First-principles data

crystal, symmetry, system, experimental value, functional, remark, result
NbW3Se5Te3, "Cm, No. 8", -, -, PBE+D3(BJ), -, formation energy per atom -0.44 eV per atom
Li2CoTiO4, P1, Cm order, -, HSE06, doubtful: it includes the strain energy of another functional's geometry, energy per atom referenced to the C2/m atomic arrangement -88.62 meV atom⁻¹
trigonal Se, "P3_121, No. 152", -1% uniaxial strain along [11-20], unstrained Se (P3121): volume 26.10 Å³/atom (diffraction), PBE+D3(BJ), doubtful: it relaxed to a cell whose proportions differ from the given one's by over 8%, mean atomic volume 24.3 Å³/atom
LiCoF4, "P2_1/c, No. 14", "+2% uniaxial strain along [010], other dimensions held", -, SevenNet-l3i5 (machine-learned potential), -, "ΔE vs. the undeformed cell 0.704 meV atom⁻¹; uniaxial stress (+ tensile, − compressive) 1.012 GPa"
CaCu3Zn2, "Cmmm, No. 65", "-3% biaxial strain in the (010) plane, other dimensions held", -, PBE, -, average nearest-neighbour interatomic distance 2.563 Å; d_min(Cu–first shell) 2.482 Å; first-shell Cu bond distance (max.) 2.568 Å
GaAlNP, "Pmm2, No. 25", -, -, r2SCAN+D3(BJ), -, mean atomic volume 14.9 Å³/atom
ordered Cd0.25Zn0.75S, "P3m1, No. 156", -1.5% biaxial strain in the (0001) plane, "Cd0.25Zn0.75S (alloy, P63mc): band gap 3.2 eV (film, optical absorption)", PBE0@PBE, -, theoretical minimum direct band gap 3.212 eV
YLuO3, "P3m1, No. 156", -, -, r2SCAN, doubtful: it includes the strain energy of another functional's geometry, formation energy per atom -3.80 eV per atom